Computed values

With r²SCAN+D4, we obtain for SrMg2As2 in No. 164 a computed electronic band gap of 1.7 eV. With HSE06@PBE, we obtain for GeSi3 in No. 156 (-2% (0001) biaxial strain) a computed electronic band gap of 0.9 eV. With DFT (PBEsol), we obtain for Ba3SrF8 in No. 221 a computed electronic band gap of 6.5 eV. Calculations on InBN2 in No. 115 with GW (G₀W₀@PBE) yield a computed electronic band gap of 1.5 eV. Calculations on NbMo in No. 221 with RPBE yield a computed electronic band gap of 0.0 eV. Calculations on rock-salt barium sulfide in No. 225 (+1.5% (111) biaxial strain) with revPBE yield a computed electronic band gap of 2.3 eV. In experiments on unstrained BaS (rock salt, Fm-3m), the band gap is 3.78 eV (indirect). With DFT (r2SCAN), we obtain for BaMg2Sb2 in No. 164 a computed electronic band gap of 1.2 eV. With HSE06@PBE, we obtain for GaAlO3 in No. 160 (+1% (0001) biaxial strain) a computed electronic band gap of 3.6 eV. When GaAlO3 (alloy, R-3c) is measured, the band gap is 6.45 eV (film, XPS energy-loss onset).